Computed values

orthorhombic CoSrGe (No. 62) / DFT-r2SCAN / theoretical least direct gap 0.25 eV
tetragonal Al$_2$CuLiSe$_4$ (No. 82) / r²SCAN+rVV10 / density 4.16 g/cm³ / energy above competing phases 6 meV/atom / cohesive energy 3.99 eV/atom
Sr2GaNbO6 (I4/m) / DFT-HSE06 / theoretical least direct gap 5.06 eV / density 5.91 g/cm³ / energy above competing phases -9 meV/atom; vs measured: band gap 3.8 eV (powder, diffuse reflectance)
tetragonal CoF$_4$ (No. 109) / DFT-HSE06 / theoretical least direct gap 3.24 eV / density 3.99 g/cm³
K3Sc3Ti2O10 (Cmcm) / r²SCAN+rVV10 / volume 14.3 Å³/atom
trigonal UAcLaO$_6$ (No. 156) / DFT-r2SCAN / net magnetic moment 0.00 μB/atom
Ba2FeNbO6 (Fm-3m) / r²SCAN+U / theoretical band gap 2.46 eV
monoclinic Pd$_2$Rb$_5$Cl$_9$ (No. 12) / DFT-r2SCAN / net magnetic moment 0.00 μB/atom